Calculated properties

VNi6Si [P4/mmm] by GGA-PBEsol => DOS within ~0.2 eV of EF 0.770 states/eV per atom
Pt5AgSi [P4/mmm] by SG4 => bulk modulus K 236 GPa
CdTiO3 [Pnma], -0.8% uniaxial strain along [001] by GGA-PBEsol => calculated minimum direct band gap 2.197 eV; vs experiment: unstrained CdTiO3 (Pnma): band gap = 2.8 eV (powder, diffuse reflectance)
Sn3SbO4F3 [R3] by r²SCAN (remark: doubtful) => me* 1.98 mₑ
MnCu5Al [P4/mmm], cell parameters taken from MnAu5Al by PBEsol+DMFT => largest paramagnetic-state d-shell local moment at long times 3.811 Bohr magnetons, largest equal-time local magnetic moment of any d shell 3.889 Bohr magnetons
TaCu3 [Fm-3m] by r²SCAN => DOS within ~0.2 eV of EF 0.351 states/eV per atom, mean Fermi velocity ⟨vF⟩ 4.814 10⁵ m/s
Y4Co3Zn [Pmm2], -0.5% biaxial strain in the (010) plane by MACE-MPA-0 (machine-learned potential) => strain-induced change in total energy 0.183 meV/atom, direction-averaged in-plane stress σip (positive for tension) -0.278 GPa
C15 ZrCo2 [Fd-3m] by GGA-PBEsol => DOS within ~0.2 eV of EF 1.238 states/eV per atom
36H-SiC [P3m1], [0001], [11-20] shear strain component = +6.75% by r²SCAN => strain-induced change in total energy 25.50 meV/atom, shear stress σs 11.65 GPa
C12H8AgN5O3 [C2] by DD-r2SCANH => calculated minimum direct band gap 5.232 eV
Mn2AuCuN [P4/mmm] by BEEF-vdW => DOS within ~0.4 eV of EF 0.479 states/eV per atom, largest on-site spin moment 3.460 Bohr magnetons
Gd2WO6 [I-42m] by CHGNet 0.3.0 (machine-learned potential) => bulk modulus K 109 GPa